DFT results

c-boron nitride, -1.5% biaxial strain parallel to (001) / PBE+D3(BJ) (remark: without LO-TO splitting) / highest zone-center phonon 1081 cm-1 [observed: unstrained BN (zinc blende (cubic), F-43m): highest zone-centre phonon = 1056 cm⁻¹ (Raman scattering)]
rock-salt TaC in Fm-3m, at 16 GPa / DFT-LDA (remark: without LO-TO splitting) / highest zone-center phonon 613 cm-1
AlB2-type tantalum diboride, at a pressure of 3 GPa / GGA-PBEsol (remark: without LO-TO splitting) / highest zone-center phonon 830 cm-1
AgCuAl in P3m1 / EAM (force field) (remark: without LO-TO splitting) / highest zone-center phonon 260 cm-1
zinc-blende boron arsenide / GGA-PBEsol (remark: without LO-TO splitting) / highest zone-center phonon 695 cm-1 [observed: highest zone-centre phonon = 698 cm⁻¹ (zinc blende, single crystal, 294 K, Raman spectroscopy)]
TaW2Ti in Pmmm / PET-OMAD-S (machine-learned potential) (remark: without LO-TO splitting) / highest zone-center phonon 282 cm-1
lithium iodide in P6$_3$mc, [11$\bar{2}$0]–[0001] shear strain: +4.5% / GGA-PBEsol (remark: without LO-TO splitting) / highest zone-center phonon 309 cm-1 [observed: LiI (Fm-3m): highest zone-centre phonon = 144 cm⁻¹ (film, far-infrared transmission)]
cubic strontium fluoride, at a pressure of 5 GPa / GGA-PBEsol (remark: without LO-TO splitting) / highest zone-center phonon 313 cm-1 [observed: SrF2 (fluorite, Fm-3m) at ambient pressure: highest zone-centre phonon = 383 cm⁻¹ (300 K)]
ordered Ga$_{0.25}$Sc$_{0.75}$N in R$\bar{3}$m / GGA-PBEsol (remark: without LO-TO splitting) / highest zone-center phonon 660 cm-1
rutile MgF2 in P42/mnm / GGA-PBEsol (remark: doubtful; without LO-TO splitting) / highest zone-center phonon 501 cm-1 [observed: highest zone-centre phonon = 515 cm⁻¹ (polarized Raman scattering at room temperature)]
Mo$_2$RuCu in P4mm / GGA-PBEsol (remark: without LO-TO splitting) / highest zone-center phonon 232 cm-1
ordered Ti$_{0.5}$Hf$_{0.5}$C in I4$_1$/amd / GGA-PBEsol (remark: without LO-TO splitting) / highest zone-center phonon 635 cm-1
AlB2-type YB2 in P6/mmm, +2% uniaxial strain along [11-20], other dimensions held / GGA-PBEsol (remark: without LO-TO splitting) / highest zone-center phonon 629 cm-1
RuMoCSi in P3m1 / MACE-MPA-0 (machine-learned potential) (remark: without LO-TO splitting) / highest zone-center phonon 421 cm-1
YGaN$_2$ in P3m1 / PET-OMat-S (machine-learned potential) (remark: without LO-TO splitting) / highest zone-center phonon 602 cm-1
Nowotny–Juza LiCdN / GGA-PBEsol (remark: without LO-TO splitting) / highest zone-center phonon 339 cm-1